When Ca₃ZnO in No. 221 is calculated with DFT (r2SCAN), the volume is 22.2 Å³/atom.

We ran DFT (r2SCAN) on ordered Mg₀.₂₅Zn₀.₇₅Se in No. 121 and found that its volume is 23.6 Å³/atom.

We ran HSEsol on Rb2SiTe4 in P21/c and found that its volume is 38.6 Å³/atom.

When W₂CoB₂ in No. 71 is calculated with DFT (PBEsol), the volume is 10.1 Å³/atom. As measured, W2CoB2 (Immm) has a volume of 10.26 Å³/atom (diffraction).

When Mn₃Al in No. 139 is calculated with DFT (r2SCAN), the volume is 13.4 Å³/atom.

We ran DFT (r2SCAN) on CaBe₂P₂ in No. 164 and found that its volume is 16.0 Å³/atom.

When TaVGa in Cmcm is calculated with DFT (r2SCAN), the volume is 15.2 Å³/atom.

We ran r2SCAN+rVV10 on antifluorite lithia and found that its volume is 7.9 Å³/atom. When it is measured, the volume is 8.18 Å³/atom (diffraction).